Computed values

In3Al2N4As (space group No. 44), +0.8% biaxial strain in the (001) plane
functional: PET-MAD-S 1.6 (machine-learned potential)
volume: 15.4 Å³ per atom

Ti7In4 (space group R-3m), -0.5% uniaxial strain along [0001]
functional: MACE-MPA-0 (machine-learned potential)
volume: 19.2 Å³ per atom

Ag6SbPS6 (space group R3)
functional: rSCAN
volume: 22.0 Å³ per atom

ScAlSi2 (space group No. 164)
functional: HSE06
volume: 17.7 Å³ per atom

niobium monoarsenide (space group No. 109)
functional: PBEsol
volume: 17.1 Å³ per atom
expt.: volume = 17.39 Å³/atom (diffraction)

RhSi2 (space group No. 225)
functional: rSCAN
volume: 15.1 Å³ per atom

Au6Sn5 (space group No. 15), -0.75% biaxial strain in the (001) plane
functional: r2SCAN
volume: 22.6 Å³ per atom

AlGa3N4 (space group Amm2)
functional: HSE06
volume: 11.6 Å³ per atom

CuSn2O3 (space group P4mm), -0.75% uniaxial strain along [110]
functional: rev-vdW-DF2
volume: 16.2 Å³ per atom

ditantalum boride (space group No. 140), +3% uniaxial strain along [100]
functional: PBEsol
volume: 13.6 Å³ per atom
expt.: unstrained Ta2B (I4/mcm): volume = 13.56 Å³/atom (diffraction)

Ta4VMn5 (space group No. 123), +1% biaxial strain in the (001) plane
functional: HSE06
volume: 13.8 Å³ per atom

La2CoPtO6 (space group No. 14), spins ferromagnetic
functional: PBEsol
volume: 12.3 Å³ per atom

ZnSc2GeO6 (space group No. 164)
functional: rev-vdW-DF2
volume: 12.1 Å³ per atom

Y2Pt3PdAl2 (space group No. 156), -1.5% uniaxial strain along [0001]
functional: vdW-DF2
volume: 20.2 Å³ per atom

LaPdSb (space group No. 194)
functional: PBEsol
volume: 24.6 Å³ per atom

beta-manganese monoboride, +0.75% biaxial strain in the (010) plane
functional: r2SCAN
volume: 8.4 Å³ per atom
expt.: unstrained MnB (Pnma): volume = 8.58 Å³/atom (diffraction)